Calculations on a sheet of InGaSSe (+3% biaxial strain in its plane) with PBE+D3(BJ) (remark: without LO-TO splitting) yield a highest zone-center phonon frequency of 283 cm-1.
As measured, unstrained CdCl2 (R-3m) has a band gap of 6.4 eV (single crystal, near-normal-incidence reflectance). With HSE06@PBE, we obtain for cadmium(II) chloride (space group R3̄m) (+1% biaxial strain in the (0001) plane) a computed band gap of 4.64 eV.
With r²SCAN, we obtain for AlLu₂YN₄ (space group R3m) (on the lattice of YSc2AlN4) a mean distance to the nearest neighbour of 2.227 Å and a mean distance from the Lu site to its 6 nearest neighbours of 2.280 Å.
Calculations on a sheet of Bi4OSe5 with GGA-PBEsol (remark: doubtful) yield an ionization energy of 5.75 eV.